{"formula": "litharge (PbO)", "case": "+1.5% biaxial strain in the (110) plane", "xc": "r2SCAN+rVV10", "volume [Å^3/atom]": 20.4, "expt.": "unstrained PbO (P4/nmm): volume 19.63 Å³/atom (78 K, diffraction)"}
{"formula": "LiAgGa2S4", "sg": "I-42m", "xc": "hybrid DFT (HSE06)", "remark": "without LO-TO splitting", "highest phonon wavenumber at q = 0 (without LO–TO splitting) [cm^-1]": 382}
{"formula": "Al", "sg": "P6/mmm", "xc": "DFT (LDA)", "remark": "without LO-TO splitting", "highest phonon wavenumber at q = 0 (without LO–TO splitting) [cm^-1]": 322}
{"formula": "ordered CdSn0.5Si0.5N2", "sg": "I-4", "xc": "DFT (LDA)", "remark": "doubtful", "mean high-frequency relative permittivity": 6.955, "zero-frequency electronic refractive index (directional average)": 2.637}